Computed values

LaNi2Sn2 (P4/nmm) / DFT (r2SCAN) / V/N 20.3 Å^3/atom
Li2MgO2 (P-3m1) / DFT (r2SCAN) / V/N 8.4 Å^3/atom
CuZn (P4/nmm) / DFT (r2SCAN) / V/N 12.5 Å^3/atom; vs expt.: CuZn (Pm-3m): volume 12.77 Å³/atom (diffraction)
La2TeI2 (R-3m) / vdW-DF-cx / V/N 37.6 Å^3/atom
Ac2Th5Ni12 (P6/mmm) / r2SCAN+rVV10 / V/N 20.1 Å^3/atom
Ba2MgH6 (P-3m1) / DFT (r2SCAN) / V/N 14.1 Å^3/atom
cubic Cu2Se / DFT (r2SCAN) / V/N 16.1 Å^3/atom; vs expt.: Cu2Se (F-43m): volume 16.60 Å³/atom (diffraction)
LiBiTeO6 (R3) / optB86b-vdW / V/N 13.7 Å^3/atom
RbGeCl3 (R3c) / r2SCAN+rVV10 / V/N 29.6 Å^3/atom; vs expt.: RbGeCl3 (P21/m): volume 30.86 Å³/atom (diffraction)
Ag2GeS3 (Cmc21) / DFT (r2SCAN) / V/N 22.4 Å^3/atom; vs expt.: volume 22.06 Å³/atom (diffraction)
Sc3CdO (Pm-3m) / DFT (r2SCAN) / V/N 17.3 Å^3/atom
Na2CaCl4 (Pbam) / DFT (PBEsol) / V/N 24.4 Å^3/atom